Computed values

With r2SCAN+rVV10, we obtain for W₂Ti [#194] a density of states N(E) averaged over approximately E_F ± 0.4 eV of 0.526 states/eV per atom.
With mBEEF, we obtain for Pt3ZrTeSe7 [P3m1] a density of states N(E) averaged over approximately E_F ± 0.4 eV of 0.189 states/eV per atom.
With DFT-PBEsol, we obtain for Ni₃PtY₄ [#139] a density of states N(E) averaged over approximately E_F ± 0.4 eV of 0.663 states/eV per atom.
Calculations on TiCoRhSi [Cmmm] (+2% biaxial strain in the (001) plane, other dimensions held) with r2SCAN+rVV10 yield a density of states N(E) averaged over approximately E_F ± 0.4 eV of 0.600 states/eV per atom.
With DFT-PBEsol, we obtain for Mg2Hg2Zn3CuS8 [Pm] (on the lattice of Mg2Hg2Zn3CdS8) a density of states N(E) averaged over approximately E_F ± 0.4 eV of 0.309 states/eV per atom.
With r2SCAN+D3(BJ), we obtain for ordered Ta₀.₅Nb₀.₅S₂ [#164] (+2% biaxial strain in the (0001) plane, other dimensions held) a density of states N(E) averaged over approximately E_F ± 0.4 eV of 0.679 states/eV per atom, an E(ε) − E(0) of 13.01 meV atom⁻¹ and a mean in-plane normal stress in the tension-positive convention of 5.025 GPa.
Calculations on hcp cobalt [#194] (spins 90° spiral) with DFT (LDA) yield a density of states N(E) averaged over approximately E_F ± 0.4 eV of 1.907 states/eV per atom, a maximum local spin moment of 0.965 Bohr magnetons and a ΔE with respect to the parallel-spin start of 84.89 meV per Co atom. Experiment gives Co (P63/mmc) an ordered moment of 1.71 μB (powder, for Co).
Calculations on Ni₃Fe [#139] with DFT-r2SCAN (remark: not the ground state; doubtful) yield a density of states N(E) averaged over approximately E_F ± 0.4 eV of 0.948 states/eV per atom, a spin polarisation near the Fermi level of -22.11 %, a maximum local spin moment of 3.280 Bohr magnetons and a M_orb for the most magnetic atomic species of 0.049 Bohr magnetons. Measurements on Ni3Fe (Cu3Au type (L1_2), Pm-3m) find an ordered moment of 2.97 μB (for Fe, 298 K, neutron diffraction and magnetization).
With r2SCAN+D3(BJ), we obtain for Re₂Mo₂S₅TeSe₂ [#6] a density of states N(E) averaged over approximately E_F ± 0.4 eV of 0.420 states/eV per atom.
With r2SCAN+D3(BJ)-ATM, we obtain for HfTiTa2Se2Te6 [P1] a density of states N(E) averaged over approximately E_F ± 0.4 eV of 0.517 states/eV per atom.
With DFT-PBEsol, we obtain for GeSi3C3 [R3m] (at 5 GPa) a density of states N(E) averaged over approximately E_F ± 0.4 eV of 0.198 states/eV per atom.
Calculations on IrFeN₄ [#18] with DFT-PBEsol yield a density of states N(E) averaged over approximately E_F ± 0.4 eV of 0.460 states/eV per atom.
With HSEsol, we obtain for In₃NAsSb [#8] (Cm order with 33% unlike pairs) a density of states N(E) averaged over approximately E_F ± 0.4 eV of 0.140 states/eV per atom.
With DFT (LDA), we obtain for AlCo₈Nb₂Ta [#160] (spins ferromagnetic) a density of states N(E) averaged over approximately E_F ± 0.4 eV of 1.327 states/eV per atom and a maximum local spin moment of 0.000 Bohr magnetons.
With rev-vdW-DF2, we obtain for Ge8SiC7 [P3m1] (+1.6% biaxial strain in the (0001) plane, other dimensions held) a density of states N(E) averaged over approximately E_F ± 0.4 eV of 0.248 states/eV per atom, an E(ε) − E(0) of 5.123 meV atom⁻¹ and a mean in-plane normal stress in the tension-positive convention of 3.701 GPa.
With DFT-r2SCAN, we obtain for HfZr2VN4 [Cm] (+1.5% uniaxial strain along [100]) a density of states N(E) averaged over approximately E_F ± 0.4 eV of 0.275 states/eV per atom, a maximum local spin moment of 1.888 Bohr magnetons, an E(ε) − E(0) of 2.985 meV atom⁻¹ and a uniaxial stress (tension positive) of 5.723 GPa.
Calculations on Ni₄PdMn [#216] (spins tetrahedral) with DFT-HSE06 yield a density of states N(E) averaged over approximately E_F ± 0.4 eV of 0.324 states/eV per atom and a maximum local spin moment of 4.264 Bohr magnetons.
Calculations on Sn₃TiS₆Te₂ [#156] with rSCAN yield a density of states N(E) averaged over approximately E_F ± 0.4 eV of 0.276 states/eV per atom.
With N12, we obtain for PbCu₂S₃ [#9] a density of states N(E) averaged over approximately E_F ± 0.4 eV of 0.591 states/eV per atom.
Calculations on CaMg5AlGa [C2/c] with OFR2 yield a density of states N(E) averaged over approximately E_F ± 0.4 eV of 0.380 states/eV per atom.
With DFT-HSE06, we obtain for Hf₆NO [#148] a density of states N(E) averaged over approximately E_F ± 0.4 eV of 0.339 states/eV per atom.
Calculations on Ni₅CoO₈ [#216] (-2% biaxial strain in the (111) plane) with DFT-r2SCAN (remark: doubtful: the cells may be in different spin or electronic states, so their differences needn't come from the stated change) yield a density of states N(E) averaged over approximately E_F ± 0.4 eV of 0.537 states/eV per atom, a spin polarisation near the Fermi level of 85.68 % and a maximum local spin moment of 2.296 Bohr magnetons.
Calculations on strontium iron tungstate (Sr₂FeWO₆) [#225] (spins ferromagnetic) with PBEsol+SOC yield a density of states N(E) averaged over approximately E_F ± 0.4 eV of 0.409 states/eV per atom, a maximum local spin moment of 1.604 Bohr magnetons and a magnitude of the largest atomic orbital magnetic moment of 0.088 Bohr magnetons. In experiments on Sr2FeWO6 (P21/c), the ordered moment is 3.86 μB (for Fe, 10 K, neutron powder diffraction).
Calculations on Pd₂Ti₂ZrHf [#99] with DFT-r2SCAN yield a density of states N(E) averaged over approximately E_F ± 0.4 eV of 0.705 states/eV per atom and a total energy with respect to the I4/mmm configuration with 100% unlike-atom pairs of -4.416 meV atom⁻¹.